Computed values

We ran vdW-DF3-opt2 on the zirconium telluride ZrTe₂ (#164) and found that its volume is 29.5 Å³ per atom. When HAsO2 (Pna21) is calculated with hybrid DFT (HSE06), the volume is 17.4 Å³ per atom. We ran r2SCAN+D4 on tetradymite (Bi₂Te₂S) (#166) and found that its volume is 32.3 Å³ per atom. In experiments on it, the volume is 32.29 Å³/atom (diffraction). When intermetallic TiIrZn₂ (#59) is calculated with DFT (r2SCAN), the volume is 14.2 Å³ per atom.